Calculated properties

AuSrP in P6_3/mmc, hexagonal by r2SCAN -> net magnetization 0.00 μ_B/atom
TaTiK2S4 in P6_3/mmc, hexagonal by r2SCAN -> formation energy from the elements -1.44 eV per atom
PmUSn3 in Pmma by r2SCAN (remark: 4f moments left out) -> max. atomic moment 2.55 Bohr magnetons, μ_0M_s 0.00 T, magnitude of the spin polarization at the Fermi level 0.00 %, energy of the lowest non-ferromagnetic order relative to the ferromagnetic state -49 meV per magnetic atom
Mn3BSb in Pm-3m, cubic by r2SCAN -> volume 14.8 Å³/atom
VNb2S9 in P2_1/m, monoclinic by r²SCAN+D4 (remark: the magnetic order is undecided) -> max. atomic moment 1.17 Bohr magnetons, μ_0M_s 0.05 T, energy of the lowest non-ferromagnetic order relative to the ferromagnetic state 0.0 meV per magnetic atom
Sr3RuO5 in P4/mbm by HSE06 (remark: the magnetic order is undecided) -> net magnetization 0.00 μ_B/atom
WNbS5 in P2_1, monoclinic by r²SCAN+rVV10 -> calculated lowest direct bandgap 1.09 eV
SnAg6Co in Pmmm, orthorhombic by r2SCAN -> max. atomic moment 2.15 Bohr magnetons, magnitude of the spin polarization at the Fermi level 17 %
CrBF5 in C2/c, monoclinic by r²SCAN+U -> formation energy from the elements -2.91 eV per atom
CuFeSc2O5 in R3m by r²SCAN+U -> volume 12.0 Å³/atom
RuBa3O5 in Pnnm, orthorhombic by r2SCAN -> D_calc 6.57 g/cm^3, energy above the lowest-energy combination of other phases -10 meV per atom, E_coh 5.37 eV per atom, D(E_F) 0.12 per eV per atom
Ti4MnC5 in I4/m by r2SCAN -> volume 9.9 Å³/atom
Pd3NdH4 in Pm-3n, cubic by r²SCAN+rVV10 -> volume 10.6 Å³/atom
Cr5B3 in I4/mcm, tetragonal, (102) facet, no spin by r2SCAN -> work function 4.66 eV [experiment: Cr5B3 (I4/mcm): work function = 2.72 eV (thermionic emission)]
SnZnV6 in Pmm2, orthorhombic, no spin by r2SCAN -> D_calc 7.07 g/cm^3, E_coh 4.03 eV per atom, D(E_F) 1.144 per eV per atom
OsTi4La5O18 in R3, rhombohedral by r²SCAN+U -> net magnetization 0.00 μ_B/atom
SCl7I in P2_1/c, monoclinic by HSE06+D3 -> net magnetization 0.00 μ_B/atom
VCuF4 in P-1, triclinic by r²SCAN+U -> volume 12.9 Å³/atom
VAsO5 in Cc, monoclinic, (010) facet by r2SCAN -> surface energy per unit area 0.23 J m⁻²
RuPoBr6 in P-31c, trigonal by HSE06+D3 -> net magnetization 0.00 μ_B/atom
V2Rh3O10 in P4_2/mnm, tetragonal by r²SCAN+DMFT at 600 K, paramagnetic -> PM-state E_gap (DMFT) 0.0 eV
NbU2 in P6_3/mmc, hexagonal, no spin by r2SCAN -> volume 19.4 Å³/atom
SnFe9 in P4/mmm, tetragonal by r2SCAN -> B_0 137 GPa
Mg3O2S in C2/m, monoclinic by r²SCAN+rVV10 -> volume 14.0 Å³/atom
Bi3Os3O11 in Pn-3 by r2SCAN -> D_calc 11.15 g/cm^3, energy above the lowest-energy combination of other phases -11 meV per atom, E_coh 4.90 eV per atom, D(E_F) 0.22 per eV per atom
β-CoSO4 by r²SCANh -> max. atomic moment 2.60 Bohr magnetons, μ_0M_s 0.00 T, energy of the lowest non-ferromagnetic order relative to the ferromagnetic state -7 meV per magnetic atom [experiment: ordered moment = 3.2 μB (β, powder, for Co, non-collinear antiferromagnetic state, low temperature, neutron diffraction)]
Li15Mn4O(PO4)3P4 in P2, (013) surface by r2SCAN (remark: perhaps lowered by a distortion) -> surface energy per unit area 0.93 J m⁻²
Mo2Fe3RbO11 in P321, trigonal by r²SCAN+U -> D_calc 3.99 g/cm^3, energy above the lowest-energy combination of other phases 84 meV per atom
RuNi3Sb3 in P6_122, hexagonal by r²SCAN+rVV10 -> D_calc 9.42 g/cm^3, energy above the lowest-energy combination of other phases 65 meV per atom, E_coh 4.43 eV per atom, D(E_F) 0.55 per eV per atom
CrZrMg2 in P2_1/m, monoclinic by r2SCAN -> formation energy from the elements 0.11 eV per atom
cubic CoSe2 in Pa-3, double counting: fixed, bands: r2scan, kelvin: 600 by r²SCAN+DMFT at 600 K with a fixed double counting, paramagnetic -> PM-state E_gap (DMFT) 0.0 eV, largest persistent on-site moment along one axis in the paramagnetic DMFT solution 0.50 Bohr magnetons, max. local √⟨m_z²⟩ (DMFT) 1.42 Bohr magnetons [experiment: CoSe2 (pyrite, Pa-3): band gap = 0 eV (a metal, no gap)]
VP2O7 in Pbca by r²SCAN+U -> volume 13.1 Å³/atom [experiment: VP2O7 (P21): volume = 12.38 Å³/atom (diffraction)]